L12 Pt3Ag (Pm-3m, No. 221), +0.5% biaxial strain in the (110) plane by DFT-PBEsol => crystal density 18.73 g cm⁻³, mean nearest-neighbor separation 2.772 Å, min. Ag–1NN distance 2.772 Å, d_max from Ag to its first coordination shell 2.800 Å, strain along the (110) plane normal -0.490 %
Pt3Fe3Co2 (P-4m2, No. 115) by DFT-PBEsol => crystal density 14.22 g cm⁻³, mean nearest-neighbor separation 2.589 Å, lattice parameter along the a axis 3.678 Å, lattice constant c 7.513 Å, mean distance between the platinum site and the 8 closest atoms 2.598 Å
In4PAs3 (R3m, No. 160) by DFT-PBE => crystal density 5.149 g cm⁻³, mean nearest-neighbor separation 2.641 Å, lattice parameter along the a axis 4.338 Å, lattice constant c 42.46 Å, mean distance between the indium site and the 4 closest atoms 2.656 Å
ScSb3Se3Te3 (R3m, No. 160) by PBE+D3(BJ) => crystal density 6.113 g cm⁻³, mean nearest-neighbor separation 2.872 Å, lattice parameter along the a axis 4.086 Å, lattice constant c 58.06 Å, mean distance between the scandium site and the 6 closest atoms 2.764 Å
sodium oxide (Pn-3m, No. 224) by DFT (LDA) => crystal density 1.735 g cm⁻³, mean nearest-neighbor separation 2.128 Å, lattice parameter along the a axis 4.913 Å, mean distance between the sodium site and the 2 closest atoms 2.128 Å [experiment: Na2O (Fm-3m): density 2.36 g/cm³]
LuInAl2As4 (P4/mmm, No. 123) by DFT-r2SCAN => crystal density 6.375 g cm⁻³, mean nearest-neighbor separation 2.742 Å, lattice parameter along the a axis 3.891 Å, lattice constant c 11.07 Å, mean distance between the lutetium site and the 6 closest atoms 2.770 Å
Si6O (P-31m, No. 162) by rev-vdW-DF2 => crystal density 3.097 g cm⁻³, mean nearest-neighbor separation 2.272 Å, lattice parameter along the a axis 5.086 Å, lattice constant c 4.416 Å, average first-shell bond length around the Si site 2.272 Å
IrPt (R-3m, No. 166) by DFT-r2SCAN => crystal density 21.74 g cm⁻³, mean nearest-neighbor separation 2.744 Å, lattice parameter along the a axis 2.767 Å, mean distance between the iridium site and the 12 closest atoms 2.755 Å
PdAl2Si2 (P-3m1, No. 164) by DFT (LDA) => crystal density 4.325 g cm⁻³, mean nearest-neighbor separation 2.454 Å, lattice parameter along the a axis 3.633 Å, lattice constant c 7.272 Å, mean distance between the silicon site and the 7 closest atoms 2.581 Å
Ta2Co (I4/mcm) by DFT-PBE => crystal density 14.97 g cm⁻³, mean nearest-neighbor separation 2.572 Å, lattice parameter along the a axis 6.126 Å, lattice constant c 4.976 Å, mean distance between the cobalt site and the 10 closest atoms 2.589 Å [experiment: a = 6.116, c = 4.969 Å (diffraction)]
Hg2Cd2S3Se (P3m1, No. 156) by DFT-PBEsol => crystal density 6.394 g cm⁻³, mean nearest-neighbor separation 2.552 Å, lattice parameter along the a axis 4.189 Å, lattice constant c 13.69 Å, mean distance between the cadmium site and the 4 closest atoms 2.554 Å
VAuZn2 (P4/mmm, No. 123) by DFT-PBEsol => crystal density 10.94 g cm⁻³, mean nearest-neighbor separation 2.690 Å, lattice parameter along the a axis 2.733 Å, lattice constant c 7.695 Å, mean distance between the vanadium site and the 12 closest atoms 2.695 Å
Ga3AlSbAs3 (Pm, No. 6) by DFT-PBEsol => crystal density 5.010 g cm⁻³, mean nearest-neighbor separation 2.477 Å, lattice parameter along the a axis 5.773 Å, cell length b 4.089 Å, lattice constant c 8.181 Å, lattice angle β of the conventional cell 90.07 deg
CoPtFe (P3m1, No. 156) by DFT-PBEsol => crystal density 13.63 g cm⁻³, mean nearest-neighbor separation 2.491 Å, lattice parameter along the a axis 2.650 Å, lattice constant c 6.206 Å, mean distance between the iron site and the 12 closest atoms 2.590 Å
β-Sn (I41/amd) by DFT-PBE => crystal density 6.949 g cm⁻³, mean nearest-neighbor separation 3.073 Å, lattice parameter along the a axis 5.930 Å, lattice constant c 3.226 Å, shortest Sn nearest-neighbor distance 3.073 Å [experiment: density 7.3 g/cm³ (white tin (β, body-centred tetragonal)), a = 5.832, c = 3.181 Å]
ZrSeTe (P6_3mc, No. 186) by PBE+D3(BJ) => crystal density 6.118 g cm⁻³, mean nearest-neighbor separation 2.764 Å, lattice parameter along the a axis 3.765 Å, lattice constant c 13.16 Å, mean distance between the zirconium site and the 6 closest atoms 2.805 Å
Mn2OS (R-3m, No. 166), spins alternating (10-10) planes by DFT-PBEsol => crystal density 5.159 g cm⁻³, mean nearest-neighbor separation 2.220 Å
rock-salt zirconium nitride (Fm-3m, No. 225) by DFT-PBEsol => crystal density 7.409 g cm⁻³, mean nearest-neighbor separation 2.276 Å, lattice parameter along the a axis 4.552 Å, mean distance between the zirconium site and the 6 closest atoms 2.276 Å [experiment: density 7.3 g/cm³ (B1, X-ray), a = 4.56 Å (NaCl type)]
Y2InBN4 (Cm) by DFT-PBE => crystal density 4.059 g cm⁻³, mean nearest-neighbor separation 1.824 Å, lattice parameter along the a axis 12.27 Å, cell length b 3.844 Å, lattice constant c 7.471 Å, lattice angle β of the conventional cell 123.4 deg
Sb2GaP2As (Imm2, No. 44) by DFT-PBE => crystal density 4.580 g cm⁻³, mean nearest-neighbor separation 2.576 Å, lattice parameter along the a axis 3.939 Å, cell length b 3.990 Å, lattice constant c 20.77 Å, mean distance between the antimony site and the 4 closest atoms 2.737 Å
cadmium sulfide (P6_3mc, No. 186) by DFT-PBEsol => crystal density 4.835 g cm⁻³, mean nearest-neighbor separation 2.526 Å, lattice parameter along the a axis 4.126 Å, lattice constant c 67.32 Å, mean distance between the cadmium site and the 4 closest atoms 2.526 Å [experiment: CdS (greenockite, P63mc): density 4.9 g/cm³ (298 K)]
cesium silver antimony chloride (P4/mmm, No. 123), P4/mmm order with 67% unlike pairs by DFT-PBEsol => crystal density 3.956 g cm⁻³, mean nearest-neighbor separation 2.846 Å
zirconium nitride fluoride (P-43m, No. 215) by DFT-PBEsol => crystal density 5.894 g cm⁻³, mean nearest-neighbor separation 2.173 Å, lattice parameter along the a axis 5.193 Å
tin dioxide (P3_221, No. 154) by DFT-PBEsol => crystal density 5.071 g cm⁻³, mean nearest-neighbor separation 1.957 Å, lattice parameter along the a axis 5.227 Å, lattice constant c 6.256 Å, mean distance between the tin site and the 4 closest atoms 1.963 Å [experiment: SnO2 (cassiterite, P42/mnm): density 6.95 g/cm³ (single crystal)]
Sr2SnPbO6 (I4/m, No. 87) by DFT-PBEsol => crystal density 7.084 g cm⁻³, mean nearest-neighbor separation 2.175 Å, lattice parameter along the a axis 5.753 Å, lattice constant c 8.458 Å, shortest Pb nearest-neighbor distance 2.156 Å
SnGeC (Imm2, No. 44) by DFT-r2SCAN => crystal density 6.472 g cm⁻³, mean nearest-neighbor separation 2.162 Å, lattice parameter along the a axis 3.273 Å, cell length b 12.21 Å, lattice constant c 5.224 Å, mean distance between the carbon site and the 4 closest atoms 2.089 Å
CuPt-ordered InGaSb2 (R3m) by DFT-PBEsol => crystal density 5.622 g cm⁻³, mean nearest-neighbor separation 2.695 Å, lattice parameter along the a axis 4.468 Å, lattice constant c 21.94 Å, mean distance between the antimony site and the 4 closest atoms 2.740 Å
A15 Nb3Au by DFT-PBEsol => crystal density 11.44 g cm⁻³, mean nearest-neighbor separation 2.661 Å, lattice parameter along the a axis 5.169 Å, mean distance between the gold site and the 12 closest atoms 2.889 Å [experiment: a = 5.2 Å (experimental value quoted from earlier compilations)]
ZrAl2 (Fd-3m) by DFT-PBE => crystal density 4.526 g cm⁻³, mean nearest-neighbor separation 2.814 Å, lattice parameter along the a axis 7.525 Å, mean distance between the zirconium site and the 16 closest atoms 3.154 Å [experiment: ZrAl2 (P63/mmc): density 4.561 g/cm³ (X-ray density)]
yttrium hafnate pyrochlore by DFT (LDA) => crystal density 7.832 g cm⁻³, mean nearest-neighbor separation 2.097 Å, lattice parameter along the a axis 10.31 Å, mean distance between the hafnium site and the 6 closest atoms 2.047 Å
Sr2NbSnO6 (I4/m, No. 87) by DFT-PBEsol => crystal density 5.881 g cm⁻³, mean nearest-neighbor separation 2.128 Å, lattice parameter along the a axis 5.717 Å, lattice constant c 8.341 Å, mean distance between the niobium site and the 6 closest atoms 1.997 Å
SrIn2SbP (P6_3mc, No. 186) by DFT-PBE => crystal density 5.034 g cm⁻³, mean nearest-neighbor separation 2.864 Å, lattice parameter along the a axis 4.384 Å, lattice constant c 18.63 Å, mean distance between the strontium site and the 6 closest atoms 3.253 Å